Ba2 La1 Nb1 O6 in C2/m, #12 (-3.6% equibiaxial strain in (001)) was studied in PET-OMAD-S (machine-learned potential), where its cell volume per atom equals 15.6 Å³ per atom. In the lab, unstrained Ba2 La1 Nb1 O6 (C2/m) shows a volume of 16.10 Å³/atom (diffraction). Br1 Ca1 Cl1 in P2/m, #10 (-1.2% equibiaxial strain in (001)) was studied in PBE (remark: doubtful), where its orientationally averaged effective hole mass (harmonic average) equals 1.651 m0. Hg1 Mg1 Se4 Zn2 in Pmm2, #25 (-0.5% equibiaxial strain in (001)) was studied in HSE06@PBE, where its computed energy band gap equals 1.50 eV. Within rigid-ion Morse (force field), GeO2 in Pa-3 (at 12 GPa) is found to have a cell volume per atom of 8.6 Å³ per atom. As measured, GeO2 (P42/mnm) at ambient pressure has a volume of 9.21 Å³/atom (diffraction).